Calculated properties

Calculations on tetragonal Fe7 Ir1 [P4/mmm, No. 123] with PBEsol yield a total magnetic moment per atom of 2.2 μB/atom.
With HISS, we obtain for TmCuGe [P63mc] a total magnetic moment per atom of 0.7 μB/atom.
With PBEsol, we obtain for tetragonal Al1 Fe3 V2 [P4/mmm, No. 123] a total magnetic moment per atom of 0.1 μB/atom.
With vdW-DF, we obtain for MnFe2Pd2Ni7 [Pmm2] (+3% biaxial strain in the (001) plane) a total magnetic moment per atom of 1.2 μB/atom.
With PBEsol+SOC, we obtain for tetragonal Al1 Cr1 Ni6 [P4/mmm, No. 123] (lattice fixed to that of CrNi6Sn) a total magnetic moment per atom of 0.2 μB/atom.
Calculations on rhombohedral In1 Ni1 O6 Sc2 [R3, No. 146] with PBEsol yield a total magnetic moment per atom of 0.1 μB/atom.
With BLYP+SOC, we obtain for hexagonal Co3 Mn1 [P63/mmc, No. 194] (ε_biax = +2% in the (0001) plane) (remark: doubtful) a total magnetic moment per atom of 0.0 μB/atom. In experiments on unstrained Co0.75Mn0.25 (alloy, Fm-3m), the saturation moment per atom is 0.5 μB (magnetisation).
With PBEsol+SOC, we obtain for trigonal Pt2 Te6 V1 [P-3m1, No. 164] a total magnetic moment per atom of 0.2 μB/atom.
With PBEsol, we obtain for tetragonal Fe2 Si1 Zn1 [P4/mmm, No. 123] (ε_[001] = +1.5%, uniaxial) a total magnetic moment per atom of 0.3 μB/atom.
With HSE06, we obtain for orthorhombic Fe4 Ni2 Pd1 Pt1 [Cmmm, No. 65] (10 GPa) a total magnetic moment per atom of 1.9 μB/atom.
With PBEsol, we obtain for orthorhombic Co5 Fe1 [Cmmm, No. 65] a total magnetic moment per atom of 1.7 μB/atom.
Calculations on rhombohedral Cr3 Ga1 Hf1 Se8 [R3m, No. 160] (spin-parallel state) with PBEsol yield a total magnetic moment per atom of 0.7 μB/atom.
With PBEsol+SOC, we obtain for tetragonal Np1 Si3 [P4/mmm, No. 123] (ε_biax = +2.4% in the (001) plane) a total magnetic moment per atom of 0.0 μB/atom.
Calculations on BeMn4Se3Te2 [Imm2] with HSE06 (remark: not the ground state) yield a total magnetic moment per atom of 2.0 μB/atom.
Calculations on Sr2MnWO6 [P21/c] (+0.8% biaxial strain in the (100) plane) with PBEsol (remark: not the ground state) yield a total magnetic moment per atom of 0.5 μB/atom.
Calculations on orthorhombic Mn3 Sn2 [Pnma, No. 62] with HSE06 yield a total magnetic moment per atom of 2.5 μB/atom.